PdPtF6 (space group R-3)
functional: DFT-PBE
density of states within about 0.2 eV of the Fermi level: 1.181 states/eV per atom
shear modulus (Hill average): 7.02 GPa
Young's modulus (Hill average): 19.32 GPa
elastic constant C11: 31.96 GPa
elastic constant C12: 13.74 GPa
elastic constant C13: 28.45 GPa

wurtzite InP (space group P63mc)
functional: DFT-PBE
theoretical band gap: 0.88 eV
experiment: InP (P63mc): band gap = 1.42 eV (nanostructure, 300 K, photoluminescence)

ordered Sn0.4Si0.6 (space group Cm), +1% biaxial strain in the (001) plane
functional: PBE0@PBE
theoretical band gap: 1.34 eV

wurtzite BN, +2% uniaxial strain along [1-100]
functional: DFT (LDA)
volume: 5.9 Å³ per atom
experiment: unstrained BN (F-43m): volume = 5.91 Å³/atom (diffraction)

Nb2Se5 (space group I4/mmm), at 2 GPa
functional: DFT-r2SCAN
volume: 37.9 Å³ per atom

cubic CsHgCl3
functional: PET-OMat-S (machine-learned potential)
shear modulus (Hill average): 10.73 GPa
Young's modulus (Hill average): 28.43 GPa
elastic constant C11: 44.84 GPa
elastic constant C12: 18.34 GPa
elastic constant C44: 9.31 GPa
Poisson's ratio (Hill average): 0.326

ZrGeN2 (space group P4/mmm)
functional: DFT-PBEsol
volume: 11.8 Å³ per atom

TaTi3Si4 (space group Pmmm), +3% biaxial strain in the (001) plane
functional: DFT-r2SCAN
density of states within about 0.2 eV of the Fermi level: 0.567 states/eV per atom
energy relative to the unstrained cell: 11.83 meV/atom
mean in-plane stress, positive in tension: 4.209 GPa

Mg2TiSiO6 (space group R3), at 9 GPa
functional: GW (G0W0@PBE)
theoretical smallest direct gap: 5.967 eV

ZrGeO4 (space group Cmmm)
functional: DFT-PBE
hole mass (harmonic mean over directions): 1.769 m_e
shear modulus (Hill average): 102.3 GPa
Young's modulus (Hill average): 261.8 GPa
Poisson's ratio (Hill average): 0.280
longitudinal speed of sound in a polycrystal: 7.804 km/s

Ta2AlGe (space group Immm)
functional: PET-OMAD-S (machine-learned potential)
remark: without LO-TO splitting
highest zone-center phonon frequency: 337 cm⁻¹

Hg6S2Se3Te (space group P3m1), +1% biaxial strain in the (0001) plane
functional: DFT (LDA)
theoretical band gap: 0.00 eV

MgSiSb2 (space group Pna21)
functional: DFT-r2SCAN
remark: doubtful: it includes the strain energy of another functional's geometry
formation energy: -0.10 eV per atom

MnFe (space group Pm-3m)
functional: DFT-r2SCAN
volume: 11.8 Å³ per atom

HfSnGeSiO8 (space group Pmmm)
functional: DFT-HSE06
theoretical smallest direct gap: 3.178 eV

ordered Hf0.5Zr0.5S2, nanosheet, +1.6% uniaxial strain along a shortest lattice vector
functional: DFT-PBEsol
lowest optical phonon at the zone centre (negative if imaginary): 57.18 cm⁻¹

LaBiFe2O6 (space group R32), -2.4% biaxial strain in the (0001) plane
functional: DFT-PBEsol
net magnetic moment: 0.56 μB per atom

Si2GeO6 (space group C222)
functional: DFT-PBEsol
remark: doubtful
hole mass (harmonic mean over directions): 2.635 m_e

ordered InP0.2As0.8 (space group I-4), -3% uniaxial strain along [100]
functional: DFT (LDA)
lattice constant c: 6.063 Å
density: 5.653 g/cm³
mean distance to the nearest neighbour: 2.560 Å
shortest distance from P to its first shell of neighbours: 2.522 Å
longest distance from P to its first shell of neighbours: 2.527 Å
mean transverse strain: 1.074 %

MgZnO2 (space group P-4m2), +2% biaxial strain in the (001) plane
functional: DFT (LDA)
volume: 11.4 Å³ per atom

SnMgO2, nanosheet
functional: DFT-PBE
theoretical smallest direct gap: 3.147 eV

Hf2Zr2CN3 (space group R3m)
functional: PET-OMat-S (machine-learned potential)
remark: without LO-TO splitting
highest zone-center phonon frequency: 596 cm⁻¹

WSi2 (space group P6422), on the lattice of CrSi2
functional: DFT-PBE
lowest optical phonon at the zone centre (negative if imaginary): 165.8 cm⁻¹

Ti2PtPdSi4 (space group Pm)
functional: DFT-r2SCAN
lattice constant a: 4.719 Å
lattice constant b: 3.766 Å
lattice constant c: 6.634 Å
density: 7.178 g/cm³
mean distance to the nearest neighbour: 2.435 Å
β of the conventional cell: 90.66 °